First-principles data

compound & symmetry & system & functional & remark & volume [Å³ per atom] & expt. \\
\hline
HfWS$_5$ & Pmn2$_1$, No. 31 & at 2.5 GPa & DFT-PBE & - & 25 & - \\
cubic PbHfO$_3$ & Pm$\bar{3}$m, No. 221 & - & optB88-vdW & - & 14 & PbHfO3 (Pbam): volume 14.12 Å³/atom (diffraction) \\
LuBa$_2$Cu$_3$O$_6$ & P4/mmm, No. 123 & +2.4% [001] uniaxial strain & PET-OMat-S (machine-learned potential) & - & 15 & unstrained LuBa2Cu3O6 (P4/mmm): volume 14.55 Å³/atom (diffraction) \\
Hg$_2$SSe & P3m1, No. 156 & - & DFT-PBEsol & - & 27 & - \\
NaMg$_{14}$V & P$\bar{6}$m2, No. 187 & -0.8% equibiaxial strain in (0001) & DFT-PBEsol & - & 22 & - \\
PbGe$_4$S$_5$ & I4/mmm, No. 139 & - & PET-MAD-S 1.6 (machine-learned potential) & - & 22 & - \\
Hg$_4$Zn$_4$S$_3$Te$_5$ & P3m1, No. 156 & - & DFT-PBEsol & - & 28 & - \\
H$_{12}$CuGeN$_2$O$_6$ & P$\bar{1}$, No. 2 & - & SevenNet-0+D3(BJ) (machine-learned potential) & doubtful: it relaxed to a cell whose proportions differ from the given one's by over 8% & 7 & - \\
Mg$_2$CdSn$_5$O$_8$ & Pm, No. 6 & - & rev-vdW-DF2 & - & 18 & - \\
MgCu$_2$ & Fd$\bar{3}$m, No. 227 & -0.75% equibiaxial strain in (111) & DFT-PBEsol & - & 14 & unstrained MgCu2 (Fd-3m): volume 14.42 Å³/atom (diffraction) \\
Mg$_2$STe & P3m1, No. 156 & - & PET-OMat-S (machine-learned potential) & - & 28 & - \\
WMo$_3$C$_4$ & Imm2, No. 44 & - & DFT-PBEsol & - & 10 & - \\